Computed values

Compound, Space group, Theory, Remark, Result, measured
Fe5O8, F-43m, r2SCAN, the magnetic order is undecided, maximum local magnetic moment 3.72 μB; μ_0M_s 0.32 T; unsigned degree of spin polarisation at E_F 77 %; FM stabilisation energy against the most favourable competing order -203 meV per magnetic atom, -
Zr2CaCs2F12, No. 166, r2SCAN, -, E_form -3.88 eV atom⁻¹, -
Ga3Li2, No. 141, r2SCAN, -, B_0 51 GPa, -
Ag2PrO4, I41/a, PBE, -, E_form -1.26 eV atom⁻¹, -
MoSBr, No. 216, r2SCAN+D4, -, V/N 20.6 Å3/atom, -
HgCs2F4, No. 139, HSE06, -, calculated band-gap energy 3.80 eV, -
NiGa5, I4/mcm, r2SCAN, -, mass density 7.16 g/cm3; cohesive energy (E_coh) 3.29 eV atom⁻¹; DOS at the Fermi level 0.21 per eV per atom, -
NbZr2Mg, No. 225, PBE, -, mass density 5.96 g/cm3; energy relative to competing phases 116 meV atom⁻¹; cohesive energy (E_coh) 5.11 eV atom⁻¹; DOS at the Fermi level 1.10 per eV per atom, -
CoFe2Ge, No. 216, r2SCAN, -, V/N 11.5 Å3/atom, -
RbLi2YF6, P21/m, r2SCAN, -, shear modulus μ 29 GPa; Young's modulus 73 GPa, -
BiSn3Na3Sb2, No. 186, r2SCAN, -, total magnetic moment per atom 0.00 Bohr magnetons per atom, -
NiMn2Sr2As3, No. 194, r2SCAN, -, total magnetic moment per atom 0.00 Bohr magnetons per atom, -
Bi3Cd4K, No. 166, r2SCAN, -, mass density 6.98 g/cm3; cohesive energy (E_coh) 1.66 eV atom⁻¹; DOS at the Fermi level 0.106 per eV per atom, -
NaCaYF6, P3, r2SCAN+rVV10, -, V/N 11.9 Å3/atom, -
PbIr4B4, No. 86, PBE, -, E_form -0.14 eV atom⁻¹, -
Pb4Ba5Ra3, No. 6, r2SCAN+rVV10, -, shear modulus μ 12 GPa; Young's modulus 29 GPa, -
Co2BeO4, No. 227, r2SCAN, -, E_form -1.79 eV atom⁻¹, -
GaFeCoO4, No. 91, r2SCAN+U, -, calculated smallest valence-to-conduction band separation at the same k-point 1.86 eV, -
Mn2SrN2, No. 164, PBE, -, total magnetic moment per atom 0.00 Bohr magnetons per atom, -
Na4SiO4, No. 70, r2SCAN, -, calculated band-gap energy 3.65 eV, -
Zn3NdP3, No. 194, PBE, 4f levels left out, calculated band-gap energy 0.00 eV, -
ThOS, P4/nmm, an optimally tuned hybrid with spin-orbit coupling, -, calculated band-gap energy 2.25 eV, "band gap 2.22 eV (single crystal, single-crystal optical absorption)"
KAl2PS6, I422, r2SCAN, -, B_0 14 GPa, -
PtIrErSi2, No. 129, PBE, 4f levels left out, calculated band-gap energy 0.00 eV, -